Calculated properties

In experiments on WTe2 (Pmn21), the formation enthalpy is -0.131 eV/atom (single crystal, 298.15 K, fluorine combustion calorimetry). SevenNet-l3i5 (machine-learned potential) gives Td-WTe₂ (remark: doubtful: it includes the strain energy of another functional's geometry) a formation energy of -0.10 eV/atom.
DFT-r2SCAN predicts that the (100) facet of tetragonal B2 Te5 in I4/m, no. 87 (3.8 Å film) has a shortest distance between two atoms of 2.260 Å.
DFT-r2SCAN predicts that Rb substituting for K in KCuH3 in I4/mcm (1 in 8) has a lattice constant a of 5.851 Å, a lattice constant c of 6.936 Å, a mean distance from the doped site to its 12 nearest neighbours of 2.897 Å and a change in volume per atom of 1.723 %.
MACE-MPA-0 (machine-learned potential) predicts that monoclinic Cd6 Te7 Zn1 in Cm, no. 8 has a formation energy of -0.49 eV/atom.
DFT (LDA) predicts that a sheet of 2H-LaBr₂ in P6₃/mmc, no. 194 (3 layers) has a density of states within about 0.2 eV of the Fermi level of 1.429 states/eV per atom.
DFT-PBE gives neutral interstitial Nb (Nbᵢ) in monoclinic Nb1 O5 Ta1 in P2₁/m, no. 11 (28-atom cell) a largest shift of a host atom of 0.829 Å.
DFT (LDA) predicts that HfTiO4 in I-4m2 (remark: doubtful) has a volume of 12.3 Å³/atom.
DFT-PBE predicts that the (100) surface of NbMo2 in Fmmm (6.4 Å film) (remark: doubtful: the cells may differ in a second way, such as a distortion that only some of them made, so their differences needn't come from the stated change) has a work function of 3.78 eV.
DFT-PBEsol predicts that the (100) surface of CrNi3 in I4/mmm (6.9 Å film) (remark: not the ground state) has a mean distance to the nearest neighbour of 2.391 Å, a distance between the film's outermost nuclei of 5.215 Å and a shortest distance between two atoms of 2.357 Å.
DFT-PBEsol predicts that a neutral Al-on-Mo antisite in TaNbMo2Al12 in Pmmm (32-atom cell, from the pure elements) has a formation energy of 1.96 eV.
DFT-r2SCAN gives a neutral missing Ti atom (VTi) in orthorhombic Ba1 O3 Ti1 in Cmm2, no. 35 (under +2.4% of biaxial strain in the (110) plane, 30-atom cell, from the pure elements) (remark: doubtful: it includes the strain energy of another functional's geometry) a formation energy of 14.44 eV.
Experimentally, bulk BaF2 (cubic fluorite, Fm-3m) has a band gap of 11.0 eV. DFT-HSE06 gives the (111) facet of cubic BaF₂ in Fm3̄m, no. 225 (7.2 Å film) a calculated band gap of 7.67 eV.
DFT-PBEsol gives the (100) surface of GaBi in P4/nmm (4.7 Å film) (remark: doubtful: it includes the strain energy of another functional's geometry) a surface energy of 0.49 J/m2.
Experiment gives bulk SnO2 (P42/mnm) a band gap of 3.6 eV (300 K, optical). DFT-PBEsol gives the (100) surface of rutile SnO2 in P42/mnm (7.2 Å film) a calculated band gap of 1.61 eV.
PBE+D3(BJ) gives a neutral Ti-on-Sn antisite in TiSnSe4 in P-3m1 (24-atom cell) a density of states within about 0.4 eV of the Fermi level of 0.365 states/eV per atom.
WC predicts that the (010) facet of monoclinic Nb1 Sb2 in C2/m, no. 12 (3.6 Å film) (remark: doubtful: it includes the strain energy of another functional's geometry) has a surface energy of 1.27 J/m2.